First-principles data

r2SCAN predicts that the ScNi4As2 (201) surface (space group P4_2/mnm, tetragonal) (no spin) has a work function of 4.45 eV.

rev-vdW-DF2 predicts that GeSiTe3 (space group P-31m, trigonal) has a formation energy of -0.05 eV/atom.

r2SCAN gives TaFePt6 (space group P4/mmm) a net magnetic moment of 0.52 μB/atom.

r2SCAN gives Y4InN3 (space group P6_3/mmc, hexagonal) a resistivity at 300 K of a square wire 8 nm wide in r2SCAN, with any correction for spin-orbit coupling of 33.8 μΩ cm, a Drude lifetime of the electrons at 300 K in r2SCAN, with any correction for spin-orbit coupling of 12.7 fs, a phonon-limited resistivity at 77 K by Ziman's formula in r2SCAN, with any correction for spin-orbit coupling of 5.34 μΩ cm, a plasma energy in r2SCAN, with any correction for spin-orbit coupling of 3.65 eV, a rise of the phonon-limited resistivity with temperature at 300 K of 0.370 % per K and a ratio of the highest to the lowest resistivity by direction in r2SCAN, with any correction for spin-orbit coupling of 22.38.

HSE06 predicts that stannite-type Cu2HgGeTe4 has a least vertical distance from the electrons' band to the next, near its edge, in HSE06, up to 5 eV of 1.53 eV.

r2SCAN predicts that LiVN2 (space group Pna2_1, orthorhombic) has a formation energy of -1.02 eV/atom.

In experiments on Sr3(PO4)2 (R-3m), the bulk modulus is 89.5 GPa (powder, room-temperature synchrotron XRD in multianvil press to 20 GPa). r2SCAN gives alpha-Sr3(PO4)2 (space group R-3m, rhombohedral) a bulk modulus of 96 GPa.

r2SCAN gives MoOF3 (space group Cmcm, orthorhombic) a volume of 12.8 Å³/atom.

PBEsol+DMFT at 600 K with no U on the anions, paramagnetic, from the conductivity under 0.5 eV gives CoO2 (space group C2/m, monoclinic) (remark: as a metal, which may be false) a plasma energy of the conductivity under 0.5 eV by DMFT of 2.15 eV.

Experimentally, LuVO4 (I41/amd) has a thermal conductivity of 7.5 W/(m K) (single crystal, along a, undoped, approximate literature average) and a thermal conductivity of 9.77 W/(m K) (zircon type, along c). r2SCAN predicts that zircon LuVO4 has a lattice thermal conductivity along a at 300 K by the Boltzmann equation in r2SCAN of 6.40 W/(m K), a lattice thermal conductivity along b at 300 K by the Boltzmann equation in r2SCAN of 6.40 W/(m K), a lattice thermal conductivity along c at 300 K by the Boltzmann equation in r2SCAN of 7.71 W/(m K), a free path beyond which half of the heat is carried at 300 K by the Boltzmann equation in r2SCAN of 27.6 nm, a mean lattice thermal conductivity with one isotope of each element at 300 K by the Boltzmann equation in r2SCAN of 6.84 W/(m K) and a share of the heat-carrying phonons' scattering that is by four-phonon collisions at 300 K by the Boltzmann equation in r2SCAN of 7.1 %.

r²SCAN with the gap of HSE06, with independent particles predicts that AlGeSe (space group R-3m, rhombohedral) has a film's extinction coefficient k at 193 nm of 2.61 and a film's refractive index n at 193 nm of 1.77.

Boltzmann equation in r²SCAN+rVV10 gives ZrGeO3 (space group R-3, rhombohedral) a share of the lattice thermal conductivity that is tunnelling between modes at 300 K by the Boltzmann equation in r2SCAN of 4.84 %, a ratio of the best direction's lattice thermal conductivity to the worst's at 300 K by the Boltzmann equation in r2SCAN of 3.88, a lattice thermal conductivity in its worst direction at 300 K by the Boltzmann equation in r2SCAN of 2.19 W/(m K), a mean width of the phonons, as a share of their frequency, at 300 K by the Boltzmann equation in r2SCAN of 3.58 % and a mean lattice thermal conductivity at 300 K by the Boltzmann equation in r2SCAN of 6.38 W/(m K).

perturbation theory (r²SCAN) predicts that YCuTe2 (space group P2/m, monoclinic) has an electronic permittivity, as AMSET was given it of 11.1.

Boltzmann equation in r²SCAN+U+rVV10 predicts that FeIrBr6 (space group P-31c, trigonal) has a share of the lattice thermal conductivity that is tunnelling between modes at 300 K by the Boltzmann equation in r2SCAN+U of 3.35 % and a mean width of the phonons, as a share of their frequency, in r2SCAN+U with dispersion forces at 300 K of 1.2 %.

r2SCAN predicts that Cu3SbSe4 (space group I-42m, tetragonal) has a net magnetic moment of 0.00 μB/atom.

Eliashberg theory (on r²SCAN's linear response, with PBEsol's spin-orbit correction) gives TaFeP (space group Pnma, orthorhombic) a Sommerfeld coefficient γ in r2SCAN, with any correction for spin-orbit coupling of 1.89 mJ/(mol K²), a superconducting temperature by anisotropic Eliashberg theory in r2SCAN, with any correction for spin-orbit coupling of 0.0 K, an electron-phonon coupling λ of 0.15, a superconducting temperature by isotropic Eliashberg theory of 0.0 K, a product of λ and the phonons' mean square energy in r2SCAN, with any correction for spin-orbit coupling of 144 meV² and a logarithmic mean energy of the phonons that couple in r2SCAN, with any correction for spin-orbit coupling of 25.2 meV.

r2SCAN gives chalcopyrite CuGaTe2 (space group I-42d) a least Grüneisen parameter of a zone-centre line above 50 cm⁻¹ of -1.07, a highest zone-centre line's Grüneisen parameter of 1.43, a highest zone-centre line's slope with pressure of 5.30 cm⁻¹ per GPa, a highest vibration at Γ, without the longitudinal shift of 205 cm⁻¹, a slope with pressure of the highest Raman-active line of 5.30 cm⁻¹ per GPa and a bulk modulus under hydrostatic pressure of 55 GPa.

Measurements on TaSiAs (P4/nmm) find a volume of 16.03 Å³/atom (diffraction). r2SCAN predicts that TaSiAs (space group P4/nmm) has a volume of 16.1 Å³/atom.

Boltzmann equation in r²SCAN+U predicts that NaV(HAsO4)(AsO4) (space group Pc, monoclinic) (remark: without scattering by spins) has a ratio of the best direction's lattice thermal conductivity to the worst's at 300 K by the Boltzmann equation in r2SCAN+U of 1.84, a lattice thermal conductivity in its worst direction at 300 K by the Boltzmann equation in r2SCAN+U of 1.67 W/(m K) and a mean lattice thermal conductivity in r2SCAN+U at 300 K of 2.29 W/(m K).

r2SCAN gives the (103) surface of Sr2TeF2 (space group I4/mmm) an ionization energy of 3.41 eV.

r2SCAN predicts that CuCo4S8 (space group F-43m, cubic) has a depth of absorption at 30.4 nm by TDDFT of 51.4 nm, a depth of absorption at 58.4 nm by TDDFT of 8.6 nm, a reflectance at 30.4 nm by TDDFT of 0.45 % and a reflectance at 58.4 nm by TDDFT of 23.8 %.

r2SCAN predicts that BaY2ZnO5 (space group I4/mcm) has a net magnetic moment of 0.00 μB/atom.

HSE06+D3 predicts that Ho2O2Se (space group P-3m1) (remark: 4f moments left out) has a net magnetic moment of 0.00 μB/atom.

G0W0@r²SCAN (with r²SCAN's spin-orbit coupling added) gives wurtzite InP a calculated least direct gap by G0W0 with spin-orbit coupling of 1.44 eV and a calculated excess of the least direct gap over the band gap by G0W0 with spin-orbit coupling of 0.00 eV.

Boltzmann equation in r²SCAN+rVV10 predicts that ReAlGe (space group I4mm, tetragonal) has a share of the lattice thermal conductivity that is tunnelling between modes at 300 K by the Boltzmann equation in r2SCAN of 0.22 %, a ratio of the best direction's lattice thermal conductivity to the worst's at 300 K by the Boltzmann equation in r2SCAN of 1.18, a lattice thermal conductivity in its worst direction at 300 K by the Boltzmann equation in r2SCAN of 19.57 W/(m K), a mean width of the phonons, as a share of their frequency, at 300 K by the Boltzmann equation in r2SCAN of 0.56 %, a mean lattice thermal conductivity at 300 K by the Boltzmann equation in r2SCAN of 21.88 W/(m K) and a mean lattice thermal conductivity in r2SCAN with dispersion forces at 300 K in grains of 20 nm of 6.466 W/(m K).

PBE0 gives K2Cd2Si2O7 (space group C222_1, orthorhombic) an electronic permittivity of 2.68, a lowest optical vibration at Γ of 43 cm⁻¹ and a highest vibration at Γ, with the longitudinal shift of 1036 cm⁻¹.

r2SCAN gives the BaFe2Al9 (11-20) surface (space group P6/mmm, hexagonal) a surface energy of 1.33 J/m2.

r²SCAN+rVV10 predicts that the Zn3SeS2 (010) surface (space group Cc, monoclinic) has an ionization energy of 6.20 eV.

Experiment gives ZnSe (F-43m) a thermal conductivity of 18 W/(m K) (cubic, single crystal). Boltzmann equation in PET-MAD, on a structure that the potential relaxed and DFT didn't predicts that ZnSe (space group F-43m, cubic) (temperature: 300) has a mean lattice thermal conductivity at 300 K by the Boltzmann equation in a learned potential of 21.61 W/(m K), a lattice thermal conductivity in its best direction at 300 K by the Boltzmann equation in a learned potential of 21.61 W/(m K), a lattice thermal conductivity in its worst direction at 300 K by the Boltzmann equation in a learned potential of 21.61 W/(m K), a ratio of the best direction's lattice thermal conductivity to the worst's at 300 K by the Boltzmann equation in a learned potential of 1.00, a mean lattice thermal conductivity with one isotope of each element at 300 K by the Boltzmann equation in a learned potential of 22.99 W/(m K) and a mean width of the phonons, as a share of their frequency, at 300 K by the Boltzmann equation in a learned potential of 0.89 %.

r2SCAN gives Re3Fe13 (space group Amm2) a net magnetic moment of 1.99 μB/atom.

r²SCANh predicts that ZnHfN2 (space group P3m1, trigonal) (remark: without LO-TO splitting) has a highest zone-center phonon frequency of 718 cm-1.

a calculation of effective masses (r²SCAN on HSE06+D3's structure, without spin-orbit coupling) gives ScInTe3 (space group Cmc21) a hole mass in the lightest direction of 0.30 mₑ, a hole mass in the heaviest direction of 0.70 mₑ, a density-of-states mass of the holes of 0.48 mₑ, a holes' distance to the next band at their edge of 0.10 eV, a holes' least distance to the next band, among the states near their edge of 0.04 eV and a distance from the holes' edge to the other spin's of 0.00 eV.